vdW-DF3-opt1 gives alpha-WO3 (P4/ncc) (uniaxial strain ε = +1.5% along [001]) (remark: doubtful: the result may have an error that comes from the set-up or the analysis) an electron band mass of 0.29 m0. Experiment gives unstrained WO3 (P21/c) an electron mass of 0.9 m_e (298 K, approximate value).
LDA predicts that TaVSi2As2 (P4mm) has a cell volume per atom of 14.6 Å3/atom.
r²SCAN predicts that BeHg4S5 (P3m1) (remark: doubtful: the gap is so narrow that the bands may be crossed or inverted) has a calculated minimum direct energy gap of 0.082 eV.
WC predicts that YInGaN3 (Imm2) (remark: doubtful: it includes the strain energy of another functional's geometry) has a formation energy of -0.74 eV per atom.
GGA-PBEsol predicts that U3RuRh2Sn3 (P-6) (+1.5% equibiaxial strain in (0001)) has a lattice strain perpendicular to the (0001) planes of -1.777 %.
LDA predicts that Fe3SnCd2 (P4/mmm) (remark: doubtful: it relaxed to a cell whose proportions differ from the given one's by over 8%) has a net magnetic moment μ of 0.89 μB per atom.
HSE03 gives Ba2Sr4N3H3 (C2/m) (+0.5% equibiaxial strain in (010)) (remark: doubtful) a directional harmonic mean hole mass ⟨1/m_h*⟩⁻¹ of 1.746 m0.
r²SCAN gives MnNi3Te2Se2 (Cmm2) an electronic density of states near the Fermi level (within about 0.2 eV) of 0.538 states/eV per atom, a G_H of 25.44 GPa, a modulus of elasticity (Hill average) of 66.39 GPa, a Poisson's ratio ν_H in the Hill approximation of 0.304, a polycrystalline longitudinal elastic wave velocity v_l of 3.739 km/s and a transverse sound velocity v_t of the polycrystalline aggregate of 1.982 km/s.
vdW-DF2 predicts that TiFe2Al (P4/mmm) (-2.25% equibiaxial strain in (100)) has an electronic density of states near the Fermi level (within about 0.2 eV) of 1.177 states/eV per atom, a Fermi-surface average of v_F of 1.966 10⁵ m/s, a spin polarization near the Fermi level of -30.62 %, a max. atomic spin moment m_s of 0.216 Bohr magnetons, a strain energy of 14.06 meV per atom and a direction-averaged in-plane stress σ_ip (positive for tension) of -7.635 GPa.
GGA-PBEsol gives Pt6AgAu (P4/mmm) an electronic density of states near the Fermi level (within about 0.2 eV) of 0.935 states/eV per atom.
HSE06 predicts that AgCuBrI (P3m1) has a cell volume per atom of 29.6 Å3/atom.
r²SCAN predicts that CuAgSb2O4 (P1) has a calculated minimum direct energy gap of 1.589 eV.
HSE06 gives Cr3NbV2N6 (P3m1) (remark: doubtful) a net magnetic moment μ of 0.42 μB per atom.
HSE06 predicts that Ca2MnO4 (I4/mmm) (remark: not the ground state; doubtful: it includes the strain energy of another functional's geometry) has a formation energy of -2.53 eV per atom.
mBEEF predicts that HfTi4N (C2/c) (remark: doubtful: it includes the strain energy of another functional's geometry) has a formation energy of -0.66 eV per atom.
r²SCAN predicts that C16H24Br4CuN2 (C2) (remark: doubtful) has a directional harmonic mean hole mass ⟨1/m_h*⟩⁻¹ of 5.886 m0.
r²SCAN predicts that TiAu2 (I4/mmm) (+0.75% equibiaxial strain in (110)) has a net magnetic moment μ of 0.19 μB per atom.
HSE06 gives SrBiF5 (Immm) a calculated minimum direct energy gap of 5.326 eV.
r2SCAN+SOC gives Li2HfF6 (P-31m) (at 3 gigapascals) a cell volume per atom of 10.4 Å3/atom. As measured, Li2HfF6 (P-31m) at ambient pressure has a volume of 11.06 Å³/atom (293 K, diffraction).
GGA-PBEsol gives Mg2Nb2O7 (C2/m) a cell volume per atom of 13.4 Å3/atom.
r2SCAN+rVV10 gives GeSb4Se7 (P-3m1) a formation energy of -0.26 eV per atom.
rSCAN gives Ti3Mo2Al (P4/mmm) (remark: doubtful: it includes the strain energy of another functional's geometry) a formation energy of -0.25 eV per atom.
r2SCAN+rVV10 gives C10H14N4NiO10 (P-1) (at 6 gigapascals) (remark: doubtful) a directional harmonic mean hole mass ⟨1/m_h*⟩⁻¹ of 7.960 m0.
GGA-PBEsol predicts that ScTi2AlO6 (R3) has an electronic density of states near the Fermi level (within about 0.2 eV) of 0.441 states/eV per atom, a spin polarization near the Fermi level of 76.24 % and a max. atomic spin moment m_s of 0.818 Bohr magnetons.
r2SCAN+D3(BJ) predicts that C3F3BrN2S3 (P2_1/m) (keeping the C3H3BrN2S3 lattice) (remark: doubtful) has a directional harmonic mean hole mass ⟨1/m_h*⟩⁻¹ of 1.945 m0.
GGA-PBEsol predicts that scheelite-type PbWO4 has a bulk modulus K of 75 GPa. Experiment gives PbWO4 (I41/a) a bulk modulus of 64 GPa (scheelite, 298 K, isothermal, K' fixed at 4, high-pressure X-ray diffraction).
HSE06 gives In2Al5Sb6As (R3m) (-4.5% equibiaxial strain in (0001)) a lattice parameter a of 4.191 Å, a lattice constant c of 77.36 Å, a ρ of 4.952 g cm⁻³, a mean nearest-neighbour distance of 2.612 Å, a distance from arsenic to the closest atom in its first coordination shell of 2.528 Å and a longest As bond length in the first coordination shell of 2.633 Å.
GGA-PBEsol predicts that LuNb2Al4 (I4/mmm) (+3% equibiaxial strain in (001), other strain components zero) has an electronic density of states near the Fermi level (within about 0.2 eV) of 0.534 states/eV per atom, a strain energy of 28.40 meV per atom and a direction-averaged in-plane stress σ_ip (positive for tension) of 7.827 GPa.
LDA predicts that K3SbO4 (P-43n) has a calculated minimum direct energy gap of 2.685 eV.
r²SCAN predicts that Hf4BP3 (Pm-3m) (at 4.5 gigapascals) has a cell volume per atom of 16.5 Å3/atom.
GGA-PBEsol predicts that FePt6Ni (P4/mmm) (+1% equibiaxial strain in (001)) has an electronic density of states near the Fermi level (within about 0.2 eV) of 1.147 states/eV per atom, a max. atomic spin moment m_s of 3.147 Bohr magnetons, a strain energy of 2.661 meV per atom and a direction-averaged in-plane stress σ_ip (positive for tension) of 3.008 GPa.
r2SCAN+D4 predicts that BaAlAsPO8 (P3m1) (applied [1-100]–[0001] shear of +5.4%) has an electronic density of states near the Fermi level (within about 0.4 eV) of 0.511 states/eV per atom.